First-principles data

Q: What does DFT (r2SCAN) give for the (001) surface plane of Ga₂Hf₆Y₄N₅ (C2/m)?
A: The work function Φ is 3.1 eV.

Task: estimate the DFT (r2SCAN) result for the (112) surface of Pt2Ge (I4/mmm).
Answer: work function Φ 5.0 eV

Task: estimate the r2SCAN+rVV10 result for the (0001) surface of Cs4Zr15C12O6 (P-3).
Answer: work function Φ 1.9 eV

Task: estimate the r2SCAN+rVV10 result for the (112̄0) surface plane of ordered Hf₀.₅Ti₁.₅S₃ (R3̄).
Answer: work function Φ 4.9 eV

Task: estimate the DFT (r2SCAN) result for the (001) surface of LuScAs2 (I41/amd).
Answer: work function Φ 4.2 eV

Task: estimate the DFT (r2SCAN) result for the (011̄2) surface plane of Zr₂Sc₃KS₆ (P3̄m1).
Answer: work function Φ 3.5 eV

Q: What does DFT (r2SCAN) give for the (303̄1) surface plane of AlCu₃Ho₃Si₂ (P6̄2m)?
A: The work function Φ is 3.7 eV.

Q: What does DFT (r2SCAN) give for the (113) surface plane of GaIn₃Pd₃Rh (P4/nmm)?
A: The work function Φ is 4.5 eV.

Q: What does DFT-PBEsol give for the (102̄) surface plane of ordered PtSn₀.₅Si₀.₅ (P2₁/m)?
A: The work function Φ is 4.8 eV.

Q: What does DFT (r2SCAN) give for the (101̄0) surface plane of Rh₃Y (P6₃/mmc)?
A: The work function Φ is 3.7 eV.

Task: estimate the DFT (r2SCAN) result for the (202̄1) surface plane of GaFe (P6/mmm).
Answer: work function Φ 4.3 eV

Q: What does DFT (r2SCAN) give for the (001) surface plane of SnPt₂K (Pmmn)?
A: The work function Φ is 1.4 eV.

Task: estimate the DFT (r2SCAN) result for the (110) surface of Ti2Ir (I4/mmm).
Answer: work function Φ 4.2 eV

Q: What does DFT (r2SCAN) give for the (011̄1) surface plane of Rh₃Ge₂ (P3̄m1)?
A: The work function Φ is 4.8 eV.

Task: estimate the DFT (r2SCAN) result for the (101) surface of RhPtSb (Pnma).
Answer: work function Φ 4.8 eV

Q: What does r2SCAN+rVV10 give for the (0001) surface plane of Th₄Ga₄Na₂N₅ (P3̄m1)?
A: The work function Φ is 2.9 eV.

Task: estimate the DFT (r2SCAN) result for the (102) surface plane of Pt₂Fe (I4/mmm).
Answer: work function Φ 4.9 eV

Q: What does DFT (r2SCAN) give for the (303̄1) surface plane of kagome SnFe (P6/mmm)?
A: The work function Φ is 4.3 eV.
Experiment gives SnFe (hexagonal kagome (alternating Fe3Sn and Sn2 layers), P6/mmm) a work function of 4.1 eV (film, (0001) face, secondary electron cut-off photoemission).

Q: What does DFT (r2SCAN) give for the (001) surface plane of AlCd₂Pd₂ (I4/mmm)?
A: The work function Φ is 4.0 eV.

Task: estimate the DFT (r2SCAN) result for the (110) surface plane of Co₉NdSi₄ (I4/mcm).
Answer: work function Φ 3.8 eV

Q: What does DFT (r2SCAN) give for the (10-17) surface of Hf5W2C6O2 (R-3m)?
A: The work function Φ is 4.2 eV.

Task: estimate the DFT (r2SCAN) result for the (001) surface plane of PtNiW (C2/c) (spin polarization neglected).
Answer: work function Φ 5.2 eV

Q: What does DFT (r2SCAN) give for the (201) surface plane of Pd₅Ti₂ (C2/c)?
A: The work function Φ is 4.5 eV.

Task: estimate the DFT (r2SCAN) result for the (111) surface plane of PtNi₃N (Pm3̄m).
Answer: work function Φ 5.3 eV